3R-MoTe2 | DFT-LDA | lowest q = 0 optical phonon frequency ν_opt (minus sign if imaginary) 121.5 cm^-1
ordered Zr0.5Ti0.5N (P4/mmm) | PET-MAD-S 1.6 (machine-learned potential) | bulk elastic modulus 241 GPa
In7As6Sb (I-4m2) | GFN1-xTB (tight binding) (remark: without LO-TO splitting) | top zone-centre optical mode 238 cm^-1
SbI3Cl8 (P-1), +1% uniaxial strain along [100] | PBE+D3(BJ) | mean atomic volume 32 Å³ per atom [expt.: unstrained SbI3Cl8 (P-1): volume 31.29 Å³/atom (diffraction)]
SnMgO2 (P4mm) | DFT-LDA | mean atomic volume 17 Å³ per atom
Mg3Se2Te (P63mc) | r²SCAN | electron effective mass 0.22 m_0
ordered Sn0.375Si0.125Ge0.5 (P-43m) | PET-MAD-S 1.6 (machine-learned potential) | mean atomic volume 27 Å³ per atom
K4P2Zn (R-3m), under biaxial strain of -0.5% in the (0001) plane | GGA-PBE | mean atomic volume 34 Å³ per atom [expt.: unstrained K4P2Zn (R-3m): volume 34.53 Å³/atom (diffraction)]